| crystal | space group | case | functional | remark | result | observed |
|---|---|---|---|---|---|---|
| Ti10PdSb5 | C2 | - | r²SCAN | - | lattice constant a 11.74 Å; lattice constant b 10.49 Å; lattice parameter c 5.266 Å | - |
| tetragonal YbNi2B2C | I4/mmm | iron-for-nickel substitution (Fe_Ni), dopant: Fe, 10% | r²SCAN | doubtful | lattice constant a 3.501 Å; lattice parameter c 10.32 Å | - |
| tetragonal Sn4SbAs2 | I-42m | cadmium-for-antimony substitution (Cd_Sb), 1/5 substitution | r²SCAN | - | lattice constant a 5.754 Å; lattice parameter c 12.81 Å; average distance from the dopant site to its 4 nearest neighbors 2.914 Å; ΔV_atom/V_atom -0.796 % | - |
| 2H-NbSe2 | - | antimony-for-selenium substitution (Sb_Se), 1/36 substitution | r2SCAN+D3(BJ) | - | lattice constant a 3.462 Å; lattice parameter c 12.88 Å; average distance from the dopant site to its 3 nearest neighbors 2.832 Å; ΔV_atom/V_atom -0.258 % | - |
| tetragonal LaVO4 | I41/amd | Y substituting for La, 1 in 8 | r²SCAN | - | lattice constant a 7.426 Å; lattice parameter c 6.512 Å; average distance from the dopant site to its 8 nearest neighbors 2.413 Å; ΔV_atom/V_atom -1.586 % | - |
| tetragonal Sc5CSe4 | I4/m | - | r²SCAN | - | lattice constant a 8.465 Å; lattice parameter c 5.311 Å | - |
| trigonal Mo2C | P-31m | phosphorus-for-carbon substitution (P_C) (site 2 of 2), 1/9 substitution | r²SCAN | - | lattice constant a 5.281 Å; lattice parameter c 4.779 Å; average distance from the dopant site to its 6 nearest neighbors 2.294 Å; ΔV_atom/V_atom 3.110 % | - |
| triclinic NaGa11S18 | P1 | - | r²SCAN | - | lattice constant a 6.464 Å; lattice constant b 6.570 Å; lattice parameter c 18.19 Å | - |
| AuAgSn4 | C2/m | - | r²SCAN | - | lattice constant a 6.766 Å; lattice constant b 6.692 Å; lattice parameter c 6.752 Å | - |
| monoclinic Zr2Ti3Ni2 | C2/m | silver-for-nickel substitution (Ag_Ni), 1/8 substitution | r²SCAN | - | lattice constant a 10.25 Å; lattice constant b 4.014 Å; lattice parameter c 6.664 Å; average distance from the dopant site to its 10 nearest neighbors 2.811 Å; ΔV_atom/V_atom 1.560 % | - |
| rhombohedral NaLi2InF6 | R3 | lead-for-lithium substitution (Pb_Li) (site 1 of 2), 1/8 substitution | r²SCAN | - | lattice constant a 5.486 Å; lattice parameter c 14.28 Å; average distance from the dopant site to its 3 nearest neighbors 2.342 Å; ΔV_atom/V_atom 7.220 % | - |
| orthorhombic Sc5Si2Te | Fmmm | phosphorus-for-tellurium substitution (P_Te), 1/4 substitution | r²SCAN | - | lattice constant a 10.07 Å; lattice constant b 10.06 Å; lattice parameter c 12.82 Å; average distance from the dopant site to its 10 nearest neighbors 2.963 Å; ΔV_atom/V_atom -2.114 % | - |
| triclinic MgPb2SnS4 | P-1 | - | r²SCAN | - | lattice constant a 4.049 Å; lattice constant b 7.076 Å; lattice parameter c 7.110 Å | - |
| triclinic NaH4O2I | P-1 | tellurium-for-iodine substitution (Te_I), 1/6 substitution | HSE | - | lattice constant a 6.013 Å; lattice constant b 7.248 Å; lattice parameter c 7.098 Å; average distance from the dopant site to its 4 nearest neighbors 2.698 Å; ΔV_atom/V_atom 0.001 % | - |
| tetragonal ScTiTaO6 | P4_2nm | - | r²SCAN | - | lattice constant a 4.714 Å; lattice parameter c 9.237 Å; ρ 5.982 g/cm³; mean nearest-neighbor separation 1.982 Å; min. internuclear distance 1.966 Å | - |
| alpha-GeS | - | - | r2SCAN+rVV10 | - | lattice constant a 10.61 Å; lattice constant b 3.602 Å; lattice parameter c 4.437 Å | a = 10.44, b = 3.65, c = 4.3 Å (diffraction, on the paper's own axes) |
| L12 FePd3 | Pm-3m | Cd substituting for Fe, 1 in 8 | r²SCAN | - | lattice constant a 3.876 Å; average distance from the dopant site to its 12 nearest neighbors 2.802 Å; ΔV_atom/V_atom 1.206 % | - |
| SrTa2O6 | Pnma | As substituting for O (site 2 of 4), 1 in 24 | r²SCAN | - | lattice constant a 11.28 Å; lattice constant b 7.772 Å; lattice parameter c 5.633 Å; average distance from the dopant site to its 2 nearest neighbors 2.507 Å; ΔV_atom/V_atom 4.031 % | - |
| tetragonal VNiGa | I4mm | - | r²SCAN | - | lattice constant a 2.676 Å; lattice parameter c 10.38 Å | - |
| monoclinic ZrTiSe4 | P2/m | - | r2SCAN+rVV10 | - | lattice constant a 6.113 Å; lattice constant b 3.674 Å; lattice parameter c 6.369 Å | - |
| cubic LuB12 | Fm-3m | - | r²SCAN | - | lattice constant a 7.443 Å; ρ 4.908 g/cm³; mean nearest-neighbor separation 1.784 Å; min. internuclear distance 1.702 Å | a = 7.461 Å (UB12 type, 78 K), density = 4.866 g/cm³ (X-ray density) |
| tetragonal TiRh2Ni | P4/mmm | palladium-for-nickel substitution (Pd_Ni), 1/8 substitution | r²SCAN | - | lattice constant a 3.833 Å; lattice parameter c 3.613 Å; average distance from the dopant site to its 12 nearest neighbors 2.697 Å; ΔV_atom/V_atom 1.049 % | - |
| stannite-type Cu2CdSnSe4 | - | manganese-for-copper substitution (Mn_Cu), dopant: Mn, 6.25% | r²SCAN | - | lattice constant a 5.869 Å; lattice parameter c 11.52 Å; average distance from the dopant site to its 4 nearest neighbors 2.535 Å; ΔV_atom/V_atom 0.997 % | - |
| SrMgLaIn | - | (110) film, about 14 Å thick | GGA-PBEsol | - | lattice constant a 5.574 Å; lattice constant b 8.154 Å; mean nearest-neighbor separation 3.326 Å; thickness t measured between outermost atomic centres 11.58 Å | - |